Simulation summary

crystal, space group, case, theory, remark, result, experiment
Ba2Sr2SiGe, P-4m2, -, DFT-HSE06, doubtful, direction-averaged hole mass m_h (harmonic mean) 0.617 m_e, -
Li4Sn2S5O, "Cm, monoclinic", -, DFT-PBEsol, without LO-TO splitting, highest Γ-point phonon frequency 454 cm⁻¹, -
LaCaPO, R-3m, -, DFT-r2SCAN, -, ρ_calc 4.094 g/cc; nearest-neighbor distance averaged over all atoms 2.489 angstrom; a-axis lattice constant 4.410 angstrom; c lattice constant 32.65 angstrom; mean distance d_avg of the 4 nearest atoms from the Ca site 2.810 angstrom, -
Zr3ReAl3Si2, P-62m, +2% uniaxial strain along [0001], r2SCAN+SOC, -, computed bandgap 0.00 eV, -
BaAuSn, P63/mmc, -, DFT-PBEsol, without LO-TO splitting, highest Γ-point phonon frequency 155 cm⁻¹, -
C10H6B2F4N4, C2/m, -, evGW0@r2SCAN, -, computed minimum direct energy gap 7.089 eV, -
chalcopyrite ZnSnAs2, I-42d, -, DFT-r2SCAN, -, volume per atom 25.3 Å^3/atom, volume 25.04 Å³/atom (diffraction)
Cd3GeO4, "P1, triclinic", -, DFT-PBEsol, -, E_form -1.13 eV atom⁻¹, -
Pt5Ni3, Cmmm, -, DFT-r2SCAN, -, E_form -0.10 eV atom⁻¹, -
Pd7PbP2, "I4/mmm, tetragonal", -, DFT-HSE06, -, computed bandgap 0.00 eV, -
C6H8Cl2N2Pd, "P2/c, monoclinic", -, rVV10, -, E_form -0.27 eV atom⁻¹, -
Co9CuSn2, P-3m1, -, DFT-r2SCAN, -, total magnetic moment per atom 1.21 Bohr magnetons per atom, -